Calculated properties

Within r2SCAN+D4, BeMg₃S₄ (P-43m) is found to have an electron effective mass of 0.53 m_0.
SrPbSe₂ (R-3m) (in the BaPbSe₂ lattice) was studied in RS-DDH, where its calculated direct band gap equals 2.120 eV.
Be₂Zn₅S₅Te₂ (R3m) was studied in HSE06, where its ΔE_f equals -0.78 eV/atom.
Cd₅S₂Te₃ (I-4m2) was studied in r2SCAN, where its electron effective mass equals 0.10 m_0.
Within r2SCAN, In₃AlSb₃As (Pmm2) is found to have a ΔE_f of -0.27 eV/atom.
Within SCAN+rVV10, HfW (Fd-3m) is found to have a density of states within about 0.2 eV of the Fermi energy of 0.982 states/eV per atom and a mean magnitude of the group velocity on the Fermi surface of 5.939 10⁵ m/s.
BaPbSO₆ (P312) was studied in HISS+SOC, where its minimum optical phonon frequency ω_min at the Γ point (imaginary modes negative) equals 93.01 cm^-1.
Within vdW-DF, LiRu (P-6m2) is found to have a density of states within about 0.2 eV of the Fermi energy of 0.972 states/eV per atom, a mean magnitude of the group velocity on the Fermi surface of 4.706 10⁵ m/s, a Drude plasma energy ħω_p averaged over directions of 7.530 eV, an intraband plasma energy for polarisation parallel to the basal plane of 9.210 eV, an ω_p ∥ c of 0.681 eV and a directionally averaged resistivity–mean free path product of 5.542 10⁻¹⁶ Ω m².
Within SCAN+rVV10, ZrWC (P-62m) is found to have a cell volume per atom of 13.3 A^3/atom.
LaNi₂Ge₂ (I4/mmm) was studied in HSE06, where its cell volume per atom equals 17.3 A^3/atom.
Pb₂ZnS₃ (C2/m) was studied in SevenNet-l3i5 (machine-learned potential), where its ΔE_f equals -0.50 eV/atom.
CdTiTeO6 (P312) was studied in PBEsol, where its bulk modulus B equals 123 GPa.
SnGeSi (P-3m1) (+3% biaxial strain in the (0001) plane) was studied in GFN1-xTB (tight binding), where its strain energy per atom equals 14.64 meV/atom and its half-trace of the in-plane stress tensor (compression negative) equals 2.897 GPa.
Hf₄GaSi (I422) was studied in optB86b-vdW, where its density of states within about 0.2 eV of the Fermi energy equals 0.661 states/eV per atom.
Within PBEsol, SnSe₂ (Pbcn) is found to have a cell volume per atom of 25.9 A^3/atom. In the lab, SnSe2 (P-3m1) shows a volume of 25.64 Å³/atom (diffraction).
Na₃H₂F (P-3m1) was studied in r2SCAN, where its static ε_r equals 6.9.